DFT results

Task: estimate the DFT (PBEsol) result for W3HfO8 (space group No. 10).
Answer: volume 11.4 Å³ per atom

Task: estimate the r2SCAN meta-GGA result for Ruddlesden–Popper Zr2Ba3O7.
Answer: volume 16.1 Å³ per atom

Measurements on Ti3Al (P63/mmc) find a volume of 16.72 Å³/atom (300 K, diffraction).
Task: estimate the MACE-MPA-0 (machine-learned potential) result for D019 trititanium aluminide.
Answer: volume 16.6 Å³ per atom

Q: What does MACE-MPA-0 (machine-learned potential) give for VTaTi2S8 (space group No. 35)?
A: The volume is 19.4 Å³ per atom.

Q: What does DFT (PBEsol) give for CuAu-type GaInP2?
A: The volume is 22.6 Å³ per atom.

Measurements on unstrained ReO3 (Pm-3m) find a volume of 13.02 Å³/atom (diffraction).
Task: estimate the r2SCAN meta-GGA result for cubic rhenium trioxide ([001] axis strained uniaxially by -1%).
Answer: volume 13.2 Å³ per atom

Task: estimate the rVV10 result for GeBi2Sb2Se7 (space group No. 156).
Answer: volume 28.2 Å³ per atom

Q: What does DFT (PBEsol) give for WNi (space group P4/mmm)?
A: The volume is 13.0 Å³ per atom.